Computed values

crystal, symmetry, case, method, remark, result, measured
MoNiP, "Pnma, #62", "chromium on the molybdenum site, 1 in 8", HSE, -, density of states within about 0.4 eV of the Fermi energy 0.408 states/eV per atom; near-EF spin polarization 7.64 %; total magnetic moment per cell 5.868 Bohr magnetons; maximum spin magnetic moment on a single atom 3.432 Bohr magnetons, -
Sn2Si5C, Pm, "neutral Si-on-C antisite, 32-atom cell", optB88-vdW, -, density of states within about 0.4 eV of the Fermi energy 0.188 states/eV per atom, -
Hf2Fe7, "C2/m, #12", "neutral oxygen at an interstitial site, 36-atom cell", r²SCAN, -, density of states within about 0.4 eV of the Fermi energy 0.562 states/eV per atom; near-EF spin polarization -23.49 %; total magnetic moment per cell 63.03 Bohr magnetons; maximum spin magnetic moment on a single atom 2.739 Bohr magnetons, -
CuCo3Ni2S8, R3m, "neutral Ni vacancy (6-fold site), 28-atom cell", DFT-LDA, -, density of states within about 0.4 eV of the Fermi energy 0.610 states/eV per atom, -
Fe6Co5Pd, "P-3m1, #164", "gold on the cobalt site (site 3 of 3), 1 in 15", HISS, "doubtful: the cells may be in different spin or electronic states, so their differences needn't come from the stated change", density of states within about 0.4 eV of the Fermi energy 0.255 states/eV per atom; near-EF spin polarization -24.74 %; total magnetic moment per cell 87.26 Bohr magnetons; maximum spin magnetic moment on a single atom 3.520 Bohr magnetons, -
FeCoGaSi, "F-43m, #216", "neutral gallium-on-iron antisite, 32-atom cell", r²SCAN, doubtful, density of states within about 0.4 eV of the Fermi energy 0.404 states/eV per atom; near-EF spin polarization 40.77 %; total magnetic moment per cell 5.513 Bohr magnetons; maximum spin magnetic moment on a single atom 1.386 Bohr magnetons, -
Sc2Pt5Ge, "Pbam, #55", -, MS-B86bl, -, density of states within about 0.4 eV of the Fermi energy 0.546 states/eV per atom, -
Hf4Co7Ge3Si3, "R3m, #160", "neutral cobalt-on-germanium antisite, 34-atom cell", GGA-PBEsol, -, density of states within about 0.4 eV of the Fermi energy 0.431 states/eV per atom; near-EF spin polarization -0.83 %; total magnetic moment per cell 2.894 Bohr magnetons; maximum spin magnetic moment on a single atom 1.520 Bohr magnetons, -
Y2GaSi2, "P4/mbm, #127", -, r²SCAN, -, density of states within about 0.4 eV of the Fermi energy 0.339 states/eV per atom, -
AlB3N3As, "Pm, #6", -, vdW-DF-cx, -, density of states within about 0.4 eV of the Fermi energy 0.157 states/eV per atom, -
In4AlN2As3, "P1, #1", "neutral arsenic monovacancy (site 1 of 3), 30-atom cell", GGA-PBEsol, -, density of states within about 0.4 eV of the Fermi energy 0.167 states/eV per atom, -
SbAs3, "Fdd2, #43", -, rev-vdW-DF2, -, density of states within about 0.4 eV of the Fermi energy 0.144 states/eV per atom, -
Sr7Pd2Ag2, Imm2, "neutral Sr vacancy (next to 3 Ag and 2 Pd), 33-atom cell", r2SCAN+D3(BJ)-ATM, doubtful: a label or description may not fit the structure that was computed, density of states within about 0.4 eV of the Fermi energy 0.544 states/eV per atom, -
Nb2TiC3, "C2/m, #12", -, r2SCAN+SOC, -, density of states within about 0.4 eV of the Fermi energy 0.325 states/eV per atom, -
Y6PtIn2, "P-62m, #189", "tantalum on the yttrium site (14-fold site), 1 in 18", HSE, -, density of states within about 0.4 eV of the Fermi energy 0.873 states/eV per atom, -
V7Al, "R-3m, #166", "silicon on the aluminum site, 1 in 4", HSE12s, -, density of states within about 0.4 eV of the Fermi energy 0.897 states/eV per atom, -
Zr3Ta4C7, "C2/m, #12", "titanium on the zirconium site (site 1 of 2), 1 in 9", HSE12, -, density of states within about 0.4 eV of the Fermi energy 0.198 states/eV per atom, -
Cu2BeGeSe3Te, "Cm, #8", -, GGA-PBEsol, -, density of states within about 0.4 eV of the Fermi energy 0.212 states/eV per atom, -
CaC6, "P63/mmc, #194", "lanthanum on the calcium site, 1 in 8", AM05, -, density of states within about 0.4 eV of the Fermi energy 0.206 states/eV per atom, -
Fe2CoSn3, "Cmmm, #65", "palladium on the cobalt site, 1 in 6", r²SCAN, -, density of states within about 0.4 eV of the Fermi energy 0.599 states/eV per atom; near-EF spin polarization -29.47 %; total magnetic moment per cell 38.7 Bohr magnetons; maximum spin magnetic moment on a single atom 2.721 Bohr magnetons, -
K8Na3Tl13, "R-3m, #166", "neutral thallium monovacancy (next to 5 K, 1 Na and 6 Tl), 24-atom cell", DFT-LDA, "doubtful: the average over energy may be far from the value at the Fermi level itself, and can even change the other way", density of states within about 0.4 eV of the Fermi energy 0.426 states/eV per atom, -
Sc5TiAs6, C2/m, "neutral As interstitial, 36-atom cell", HSE, -, density of states within about 0.4 eV of the Fermi energy 0.269 states/eV per atom, -
2H-NbSe2, -, "arsenic on the selenium site, 1 in 16", rev-vdW-DF2, "doubtful: the cells may differ in a second way, such as a distortion that only some of them made, so their differences needn't come from the stated change", density of states within about 0.4 eV of the Fermi energy 0.725 states/eV per atom, -
TiV2Sn, "P42/mmc, #131", "niobium on the titanium site, 25% Nb", GGA-PBEsol, "doubtful: the cells may differ in a second way, such as a distortion that only some of them made, so their differences needn't come from the stated change", density of states within about 0.4 eV of the Fermi energy 1.313 states/eV per atom, -
Mg3Pt4Cd, Fmmm, -, GGA-PBEsol, -, density of states within about 0.4 eV of the Fermi energy 0.246 states/eV per atom, -
Mg2In3MnS8, "R-3m, #166", -, DFT-LDA, -, density of states within about 0.4 eV of the Fermi energy 0.203 states/eV per atom; near-EF spin polarization 43.28 %; maximum spin magnetic moment on a single atom 3.648 Bohr magnetons, -
InGa2N2As, "Imm2, #44", "neutral arsenic monovacancy, 30-atom cell", r2SCAN+SOC, -, density of states within about 0.4 eV of the Fermi energy 0.116 states/eV per atom, -
Hf2Ga5, P4/mbm, -, GGA-PBEsol, -, density of states within about 0.4 eV of the Fermi energy 0.486 states/eV per atom; C11 161.9 GPa; C12 37.46 GPa; C13 81.49 GPa; C33 179.9 GPa; C44 88.26 GPa, -
V, "Im-3m, #229", -, BEEF-vdW, -, density of states within about 0.4 eV of the Fermi energy 1.702 states/eV per atom, -
Ti2InN, "P63/mmc, #194", "arsenic on the indium site, 25% As", GGA-PBEsol, -, density of states within about 0.4 eV of the Fermi energy 0.521 states/eV per atom, -
TaCo2Al, "Fm-3m, #225", -, rMS-RPBEl, -, density of states within about 0.4 eV of the Fermi energy 0.222 states/eV per atom; maximum spin magnetic moment on a single atom 1.101 Bohr magnetons, ordered moment = 0.75 μB (for Co)
Y2PdAs2, "P63mc, #186", "platinum on the palladium site, 1 in 8", GGA-PBEsol, doubtful, density of states within about 0.4 eV of the Fermi energy 0.227 states/eV per atom, -